Simulation summary

Task: estimate the PET-OMat-S (machine-learned potential) result for Li4FeN2 [Immm].
Answer: volume 12 Å³/atom

Q: What does rVV10 give for C12H4N4S3 [Pna21] (external pressure of 4.5 GPa)?
A: The volume is 10 Å³/atom.
In the lab, C12H4N4S3 (Pna21) at ambient pressure shows a volume of 12.41 Å³/atom (173 K, diffraction).

Task: estimate the MACE-MPA-0 (machine-learned potential) result for ordered K0.5Li0.5NbS3 [R3] (ε_biax = +3% in the (10-10) plane).
Answer: volume 27 Å³/atom

Task: estimate the MACE-MPA-0 (machine-learned potential) result for Ag2CuPS4 [Ama2].
Answer: volume 21 Å³/atom

Q: What does r2SCAN give for ordered Ca2PCl0.5I0.5 [R-3m]?
A: The volume is 28 Å³/atom.

Task: estimate the r2SCAN result for NpRh2Ge2 [I4/mmm].
Answer: volume 18 Å³/atom

Task: estimate the PBEsol result for Ti2Rh4Ni2B [I4/mmm] (+1% axial strain in the [110] direction).
Answer: volume 12 Å³/atom

Task: estimate the PET-OMAD-S (machine-learned potential) result for LuYTl6 [P4/mmm].
Answer: volume 25 Å³/atom